Calculated properties

TiSi3C4 [Amm2, No. 38], V_Si (q = 0) center (site 1 of 2), 64 atoms per supercell
functional: DFT (LDA)
calculated maximum bandgap in the neighbourhood of the Fermi energy: 0.740 eV
calculated gap between the highest occupied and lowest unoccupied levels: 0.018 eV

In4Ga4Se7Te [Pm, No. 6], Pb_In center (site 1 of 4), 25% Pb-doped
functional: HSE06+D3(BJ)
calculated maximum bandgap in the neighbourhood of the Fermi energy: 0.399 eV
calculated gap between the highest occupied and lowest unoccupied levels: 0.000 eV

Cd3ZnS3Te [P3m1, No. 156], Te_S (q = 0) center (next to 4 Cd), 32 atoms per supercell
functional: HSEsol
calculated maximum bandgap in the neighbourhood of the Fermi energy: 0.626 eV
calculated gap between the highest occupied and lowest unoccupied levels: 0.626 eV

KFeAgF6 [C2, No. 5], V_F (q = 0) center (site 1 of 3), 27 atoms per supercell
functional: B3LYP
calculated maximum bandgap in the neighbourhood of the Fermi energy: 2.170 eV
calculated gap between the highest occupied and lowest unoccupied levels: 2.170 eV
total spin moment ms of the cell: 13 Bohr magnetons
maximum site-projected spin moment: 4.159 Bohr magnetons

PbBiVO5 [P-1, No. 2]
functional: DD-r2SCANH
calculated maximum bandgap in the neighbourhood of the Fermi energy: 4.705 eV
calculated gap between the highest occupied and lowest unoccupied levels: 4.705 eV

ScNbO4 [C2/m], Cd substituting for Sc, 1 in 6
functional: DD-r2SCANH
calculated maximum bandgap in the neighbourhood of the Fermi energy: 3.306 eV
calculated gap between the highest occupied and lowest unoccupied levels: 2.516 eV
total spin moment ms of the cell: 1 Bohr magnetons
maximum site-projected spin moment: 0.782 Bohr magnetons
expt.: ScNbO4 (P2/c): optical gap = 4.8 eV (from a fit with excitons, not a Tauc plot, at room temperature, by diffuse reflectance, on a powder)

Mg2CdHg4Te7 [Cm, No. 8], Te_i (q = 0) center, 42 atoms per supercell
functional: LAK
calculated maximum bandgap in the neighbourhood of the Fermi energy: 0.400 eV
calculated gap between the highest occupied and lowest unoccupied levels: 0.400 eV

bismuth niobate [P-1, No. 2], Ta_Nb center (site 2 of 2), 1 out of 4
functional: r2SCAN+D3(BJ)-ATM
calculated maximum bandgap in the neighbourhood of the Fermi energy: 3.030 eV
calculated gap between the highest occupied and lowest unoccupied levels: 3.030 eV
expt.: undoped BiNbO4 (P-1): band gap = 3.36 eV (powder, diffuse reflectance)

Ba5Ta4O15 [P-3m1], As substituting for O (site 3 of 3), 1 in 15
functional: DFT-HSE06
calculated maximum bandgap in the neighbourhood of the Fermi energy: 1.207 eV
calculated gap between the highest occupied and lowest unoccupied levels: 0.000 eV
expt.: undoped Ba5Ta4O15 (P-3m1): band gap = 4.5 eV (powder, diffuse reflectance)

germanium(IV) sulfide [Pc, No. 7], B_Ge center (site 5 of 6), 1 out of 12
functional: DD-r2SCANH
calculated maximum bandgap in the neighbourhood of the Fermi energy: 2.640 eV
calculated gap between the highest occupied and lowest unoccupied levels: 1.087 eV
total spin moment ms of the cell: 1 Bohr magnetons
maximum site-projected spin moment: 0.212 Bohr magnetons
expt.: undoped GeS2 (phase not stated): band gap = 3.4 eV

CsAuZnSe2 [Cmme, No. 67], Al_Zn center, 12.5% Al-doped
functional: DFT-r2SCAN
calculated maximum bandgap in the neighbourhood of the Fermi energy: 2.178 eV
calculated gap between the highest occupied and lowest unoccupied levels: 0.000 eV

kagome-staircase nickel orthovanadate, Sb_Ni center (site 1 of 2), 1 out of 6
functional: rMS-RPBEl
remark: doubtful: the moment doesn't fit the electron count, so bands are partly filled on this k-mesh
calculated maximum bandgap in the neighbourhood of the Fermi energy: 0.852 eV
calculated gap between the highest occupied and lowest unoccupied levels: 0.000 eV
expt.: undoped Ni3V2O8 (Kagome staircase, Cmce): band gap = 2.29 eV (single crystal, 300 K, optical absorption)

LuIn17As18 [R3m, No. 160]
functional: r2SCAN0+SOC
calculated maximum bandgap in the neighbourhood of the Fermi energy: 1.314 eV
calculated gap between the highest occupied and lowest unoccupied levels: 1.314 eV

LaBi2AlO6 [R3, No. 146]
functional: B3LYP
calculated maximum bandgap in the neighbourhood of the Fermi energy: 4.382 eV
calculated gap between the highest occupied and lowest unoccupied levels: 4.382 eV

InAl7N8 [Pm, No. 6], O_N center (site 2 of 8), 1 out of 16
functional: DFT-r2SCAN
calculated maximum bandgap in the neighbourhood of the Fermi energy: 2.576 eV
calculated gap between the highest occupied and lowest unoccupied levels: 0.000 eV

Cs2MnF2Cl4 [I4/mmm, No. 139], V_Mn (q = 0) center, 36 atoms per supercell
functional: DFT-r2SCAN
remark: doubtful: the cell's symmetry or starting geometry may have kept it from a lower structure
calculated maximum bandgap in the neighbourhood of the Fermi energy: 0.751 eV
calculated gap between the highest occupied and lowest unoccupied levels: 0.000 eV

K2AgBi [Cmcm], Sb substituting for Bi, 1 in 8
functional: DFT-HSE06
calculated maximum bandgap in the neighbourhood of the Fermi energy: 1.402 eV
calculated gap between the highest occupied and lowest unoccupied levels: 1.402 eV

K4Ta3BiO12 [Im-3m], Mo substituting for Ta, 1 in 6
functional: DFT-r2SCAN
remark: doubtful
calculated maximum bandgap in the neighbourhood of the Fermi energy: 0.352 eV

BaPtS6 [P-1, No. 2], V_S (q = 0) center (next to 1 S), 24 atoms per supercell
functional: optB88-vdW
calculated maximum bandgap in the neighbourhood of the Fermi energy: 1.255 eV
calculated gap between the highest occupied and lowest unoccupied levels: 1.255 eV

MgZn2Te3 [Cmc21], neutral Zn vacancy (site 1 of 2), 24-atom cell
functional: EV93
remark: doubtful: the moment doesn't fit the electron count, so bands are partly filled on this k-mesh
calculated maximum bandgap in the neighbourhood of the Fermi energy: 1.821 eV
calculated gap between the highest occupied and lowest unoccupied levels: 0.000 eV

In3Al4P6As [Cm, No. 8], V_In (q = 0) center (site 2 of 3), 42 atoms per supercell
functional: DFT-HSE06
remark: doubtful: the moment doesn't fit the electron count, so bands are partly filled on this k-mesh
calculated maximum bandgap in the neighbourhood of the Fermi energy: 1.119 eV
calculated gap between the highest occupied and lowest unoccupied levels: 0.000 eV
total spin moment ms of the cell: 2 Bohr magnetons
maximum site-projected spin moment: 0.483 Bohr magnetons

Ag4TiSe4 [I-42m], Hf substituting for Ti, 1 in 4
functional: DFT-HSE06
calculated maximum bandgap in the neighbourhood of the Fermi energy: 1.800 eV
calculated gap between the highest occupied and lowest unoccupied levels: 1.800 eV

Rb3KCu2P2 [Pm, No. 6], V_Rb (q = 0) center (site 3 of 3), 32 atoms per supercell
functional: AM05
calculated maximum bandgap in the neighbourhood of the Fermi energy: 1.192 eV
calculated gap between the highest occupied and lowest unoccupied levels: 0.000 eV

tellurium trioxide [P6322, No. 182]
functional: DFT-HSE06
calculated maximum bandgap in the neighbourhood of the Fermi energy: 1.796 eV
calculated gap between the highest occupied and lowest unoccupied levels: 1.796 eV
expt.: TeO3 (VF3-type rhombohedral (phase I, beta-TeO3), R-3c): band gap = 3.25 eV (powder)